Formula & Symmetry & Case & Method & Remark & Calculated band gap [eV] & expt. \\
\hline
Ba2 Bi1 O6 Ta1 & P4/mmm, no. 123 & keeping the Sr2BiTaO6 lattice & TPSS & - & 0.0 & Ba2 Bi1 O6 Ta1 (R-3): band gap 3.2 eV (film, 40 nm, optical absorption) \\
Ge2 N2 O1 & Cmc21, no. 36 & -1.2% axial strain in the [001] direction & HSE06@PBE & - & 4.1 & - \\
Hf1 Se8 Zr3 & P-4m2, no. 115 & at 2 GPa & DFT-LDA & - & 0.2 & - \\
fcc Th & - & relaxed from fcc & DFT-LDA & - & 0.0 & band gap 0 eV (a metal, no gap) \\
Al4 As3 Sb1 & P-43m, no. 215 & (001)-plane biaxial strain: +2.25%, cell clamped out of plane & PBE0 & - & 2.0 & - \\
In2 Ni3 Sb2 & C2/m, no. 12 & ε_biax = +3% in the (001) plane & r2SCAN meta-GGA & - & 0.0 & - \\
Cr1 O4 Ta1 & I41md, no. 109 & ε_biax = +2.4% in the (110) plane & vdW-DF-C09 & - & 0.9 & unstrained Cr1 O4 Ta1 (alloy, P42/mnm): band gap 2.82 eV (UV-vis diffuse reflectance) \\
Cu2InGaO4 & P2/m & -3% uniaxial strain along [100] & B3LYP & - & 2.6 & - \\
Au1 Li1 Te4 & P2/c, no. 13 & - & PBE+D3 & doubtful: so small a gap may close between the k-points & 0.1 & - \\
pyrolusite (MnO2) & - & - & DFT-LDA & - & 0.0 & band gap 0.25 eV (pyrolusite) \\
Br1 H1 Li6 S2 & C2, no. 5 & - & HSEsol & - & 4.1 & - \\
TaNbCo6 & P-6m2 & +2.4% uniaxial strain along [0001] & GGA-PBEsol & - & 0.0 & - \\